Computed values

r2SCAN+rVV10 run on AgHg4O4F (C2/c) finished: V/N = 16 Å^3/atom
r2SCAN run on rhombohedral scandium(III) fluoride (R-3c) finished: V/N = 16 Å^3/atom; vs measured: ScF3 (Pm-3m): volume 16.15 Å³/atom (300 K, diffraction)
r2SCAN run on strontium dibromide (SrBr2) (C2/m) finished: V/N = 36 Å^3/atom; vs measured: SrBr2 (P4/n): volume 32.22 Å³/atom (diffraction)
r2SCAN run on CeCo3B2 (P6/mmm) finished: density ρ = 8.53 g/cm³, E_hull (compound itself excluded from the hull) = -13 meV per atom, E_coh per atom = 5.48 eV/atom, density of states at the Fermi level = 0.42 per eV per atom